Computed values

When In2Se (Cmcm) (on the lattice of In2Te) is calculated with HSE06, the calculated Eg is 0.00 eV.
When Sr2NH (R3m) is calculated with WC, the calculated Eg is 1.84 eV.
We ran r²SCAN on Ga2AlN2P (P3m1) ((11-20) biaxial strain, ε = -2%) and found that its calculated Eg is 0.00 eV.
When Ca2AsI (R3m) is calculated with TASK, the calculated Eg is 2.68 eV.
When bcc Ba is calculated with HSE06, the calculated Eg is 0.00 eV. In the lab, it shows a band gap of 0 eV (a metal, no gap).
We ran r²SCAN on RbF2 (I4/mmm) and found that its calculated Eg is 0.00 eV.
We ran PBEsol on MoCu6Zn (P4/mmm) and found that its calculated Eg is 0.00 eV.
We ran DD-RSH-CAM on 4H-SiC ((0001) biaxial strain, ε = -2.4%) and found that its calculated Eg is 3.19 eV. In the lab, unstrained SiC (4H, P63mc) shows a band gap of 3.3 eV (indirect).